crystal & symmetry & case & method & result & observed \\
\hline
GaB$_2$P$_2$Sb & P3m1 & - & HSE & calculated smallest direct gap 1.199 eV; hole mass (harmonic mean over directions) 0.239 m_e & - \\
Rb2KAs & P63/mmc & - & HSE & calculated smallest direct gap 0.580 eV & - \\
PtTl$_2$Cl$_5$Br (100) & I4mm & 13.8 Å film & HSE & calculated smallest direct gap 2.888 eV & - \\
Cu2MoSe4 & P-42m & sheet, 2 layers & LDA & calculated smallest direct gap 1.057 eV & - \\
HgTl$_2$SiTe$_4$ & I-42m & - & GGA-PBEsol & calculated smallest direct gap 0.369 eV & - \\
Al$_2$GaPSb$_2$ (100) & Imm2 & 6.3 Å film & GW (G0W0@r²SCAN) & calculated smallest direct gap 1.595 eV & - \\
Ta$_2$S$_3$ (110) & P2$_1$/m & 8.6 Å film & HSE & calculated smallest direct gap 0.622 eV & - \\
VTe$_2$H & R3m & two-dimensional (2D) nanosheet, 1 layer & HSE06+D3 & calculated smallest direct gap 1.931 eV; hole mass (harmonic mean over directions) 0.326 m_e & - \\
Ti$_2$Se$_3$ (010) & P2$_1$/m & 5.3 Å film & HSEsol & calculated smallest direct gap 0.867 eV & - \\
MgBeZnTe3 & P3m1 & - & LDA & calculated smallest direct gap 1.697 eV & - \\
silyl rubidium & P2$_1$/m & - & HSE & calculated smallest direct gap 3.085 eV & - \\
(001)-oriented orthorhombic ordered K0.5Li0.5CuCl2 surface & I222 & d_slab = 16.0 Å & HISS & calculated smallest direct gap 4.532 eV & - \\
AISe & Pna2$_1$ & - & rMS-RPBEl & calculated smallest direct gap 0.358 eV & AgInSe2 (I-42d): band gap 1.23 eV (approximate value) \\
Zn5SSe2Te2 & Cm & (010) surface, 4.1 Å film & HSE & calculated smallest direct gap 3.417 eV & - \\
ordered Cd$_{0.5}$Hg$_{0.5}$Te (110) & I-42d & 13.8 Å film & HISS & calculated smallest direct gap 1.650 eV & - \\
cubic elpasolite InKCs$_2$Cl$_6$ (110) & - & 11.5 Å film & HSE & calculated smallest direct gap 4.836 eV & - \\
BeLiN (001) & P2$_1$/c & 11.8 Å film & HISS & calculated smallest direct gap 3.330 eV & - \\
PbLaSbO$_6$ (11-20) & P312 & 8.2 Å film & r²SCAN & calculated smallest direct gap 2.013 eV & - \\
SnPb$_2$Mg$_2$S$_5$ & R3m & - & vdW-DF2 & calculated smallest direct gap 0.984 eV & - \\
lead hafnium oxide (010) & P2$_1$/m & 6.9 Å film & HSE & calculated smallest direct gap 4.224 eV & bulk PbHfO3 (perovskite, Pbam): band gap 3.4 eV (optical measurement) \\
CsAg3Se2 & C2/m & (100) surface, 7.6 Å film & GGA-PBEsol & calculated smallest direct gap 0.604 eV & - \\
BaScAgS2Se & Cmcm & - & HISS & calculated smallest direct gap 2.444 eV; hole mass (harmonic mean over directions) 0.570 m_e & - \\
potassium monophosphide (100) & P2$_1$2$_1$2$_1$ & 6.0 Å film & r²SCAN & calculated smallest direct gap 1.157 eV & - \\
SiTe & C2 & sheet, 1 layer & rVV10 & calculated smallest direct gap 0.596 eV & - \\